DFT results

According to r²SCAN, the chromium boride Cr5B6 (space group Cmmm, no. 65) has a bulk modulus K of 284 GPa.
At the r²SCAN level, the Sc-Zr-Ti-Os compound ScZrTiOs3 (space group I4/mmm, no. 139) shows a volumetric mass density of 12.93 g/cm3, an E_compound − E_competing phases of 22 meV/atom, a crystal binding energy relative to isolated atoms of 7.04 eV atom⁻¹ and a D(E_F) of 0.32 per eV per atom.
At the r²SCAN level, OsPt/a-HfO2 (remark: a learned potential made the glass) shows a work function of the separated electrode of 5.11 eV and an unrelaxed interfacial separation energy per unit area of 1.81 J m⁻².
At the a dielectric-dependent hybrid+SOC level, PbHf0.25Ti0.75O3/CaSnO3 on BaHf0.25Ti0.75O3(001) (remark: this method failed a lab check: barrier for electrons) shows an E_c(second layer) - E_c(first layer) of 0.376 eV.
At the r²SCAN level, the (112) surface of hafnium nickel tin antimonide Hf10NiSnSb4 (space group I422, no. 97) (no spin) shows a surface energy per unit area of 1.66 J m⁻².
According to r²SCAN, the titanium silicide Ti2Si (space group I4/mcm, no. 140) has a magnetization M of 0.00 μB/atom.
According to r2SCAN+rVV10 with HSE06 band edges, I4/mmm HfH2(101) on P63mc AlN(11-20) (remark: this method failed a lab check: a barrier's change between two metals on one substrate) has an n-type Schottky barrier of 2.55 eV and a p-type Schottky barrier of 3.09 eV.
According to r2SCAN+rVV10 with HSE06 band edges, the lithium sulfide (110)/zinc germanium arsenide (110) heterointerface has an E_v(film) - E_v(substrate) of -2.34 eV and an E_c(film) - E_c(substrate) of 0.960 eV.
According to r2SCAN+rVV10, P63mc ZnO(10-10) on R-3c Ga2O3(01-12), fit 2 has a work of separation of 1.31 J m⁻², a shortest distance across the interface of 1.93 Å and an interface dipole of 0.0441 eV.
At the r2SCAN+rVV10 level, PrMg2(111) on a LaPb3(111) substrate shows a work of separation of 1.67 J m⁻², a shortest distance across the interface of 3.19 Å and a ΔΦ (film relative to the substrate) of -0.452 eV.
At the r2SCAN+rVV10 with HSE06 band edges level, a CaAg(001) contact on sodium fluoride (100) (remark: this method failed a lab check: a barrier's change between two metals on one substrate) shows an n-type Schottky barrier of 1.56 eV and a p-type Schottky barrier of 7.28 eV.
At the GGA-PBEsol level, double perovskite Ca2MgTeO6 shows a bulk modulus K of 134 GPa.
At the r²SCAN level, an yttrium arsenide/aluminum antimonide (110) Schottky contact shows a γ_int of 0.758 J m⁻².
According to r2SCAN+rVV10, titanium diselenide (0001) on a beryllium telluride (100) substrate has a shortest distance across the interface of 2.19 Å and an interface dipole of -0.139 eV.
According to r2SCAN+rVV10 with HSE06 band edges, the barium sulfide (100)/Y6WO12(11-20) heterointerface has an E_v(film) - E_v(substrate) of 1.02 eV and an E_c(film) - E_c(substrate) of -0.327 eV.
Experiment gives Y3TaO7 (C2221) a volume of 13.17 Å³/atom (diffraction). According to r²SCAN, weberite-type Y3TaO7 (space group C2221, no. 20) has a volume of 13.3 Å³ per atom.
At the r²SCAN level, the V-W-Re compound V2W2Re (space group I4/mmm, no. 139) shows a calculated band-gap energy of 0.00 eV.
At the a dielectric-dependent hybrid+SOC level, the interface of β-Al0.25In0.25Ga1.5O3 with β-AlxIn1−xGaO3 (x = 0.5), (010) orientation, at the in-plane lattice constant of β-Al0.5In0.5GaO3 (remark: this method failed a lab check: barrier for holes) shows an E_v(first layer) - E_v(second layer) of -0.153 eV.
According to r2SCAN+rVV10, indium arsenide (100) on a potassium manganese fluoride (100) substrate has a work of separation of 0.742 J m⁻², a shortest distance across the interface of 2.19 Å and an interface dipole of -0.164 eV.
At the r²SCAN level, Hf3Ta5C4 (space group Pmc21) shows a bulk modulus K of 227 GPa.
According to r2SCAN+rVV10, lead iodide (0001) [4H polytype] on a trigonal lanthanum oxide (0001) substrate has a work of separation of 0.247 J m⁻², a shortest distance across the interface of 3.34 Å and an interface dipole of -0.0865 eV.
At the r2SCAN+rVV10 level, R-3c TeO3(01-12) on R-3c Ga2O3(01-12), fit 2 shows a work of separation of 2.18 J m⁻², a shortest distance across the interface of 1.86 Å and an interface dipole of 2.16 eV.
At the r2SCAN+rVV10 level, yttrium fluoride (010) on an indium arsenide (110) substrate shows a work of separation of 0.371 J m⁻², a shortest distance across the interface of 2.52 Å and an interface dipole of -0.0738 eV.
At the r2SCAN+rVV10 level, BaNb4O6(001) on a calcium oxide (100) substrate (remark: this method failed a lab check: work of separation) shows a work of separation of 1.08 J m⁻².
At the r²SCAN level, the yttrium titanium copper oxide Y2Ti2Cu2O (space group I4/mmm, no. 139) shows a G-modulus of 55 GPa and a Young's modulus E of 142 GPa.
According to r2SCAN+rVV10 with HSE06 band edges, an iron rhodium (100) contact on strontium sulfide (100) (remark: this method failed a lab check: a barrier's change between two metals on one substrate) has an n-type Schottky barrier of 0.746 eV and a p-type Schottky barrier of 2.67 eV.
According to r²SCAN, a rhenium/germanium(110) Schottky contact has a γ_int of 1.61 J m⁻².
According to r2SCAN+rVV10, ruthenium aluminide (110) on a beryllium telluride (110) substrate (remark: this method failed a lab check: work of separation) has a work of separation of 1.72 J m⁻².
At the r2SCAN+rVV10 level, bismuth oxybromide (001) on a sodium yttrium sulfide (10-14) substrate shows a work of separation of 0.445 J m⁻², a shortest distance across the interface of 2.97 Å and an interface dipole of 0.0418 eV.
At the r2SCAN+rVV10 level, lanthanum bismuthide (100) on a potassium bromide (100) substrate shows a shortest distance across the interface of 3.28 Å and an interface dipole of 1.74 eV.
According to r2SCAN+rVV10, bilayer Mg2Al2Se5 has an out-of-plane interlayer force constant per unit area of 36.8 GPa/nm, an interlayer sliding stiffness of 9.60 GPa/nm and a vertical gap between the layers' outermost atomic centres of 3.35 Å.
According to HSE06+SOC, the interface of ZnS1−xTex (x = 0.8125) with GaAs1−xSbx (x = 0.75), (110) orientation, at the in-plane lattice constant of InAs0.4375P0.5625 (remark: this method failed a lab check: barrier for electrons) has an E_c(second layer) - E_c(first layer) of -0.451 eV.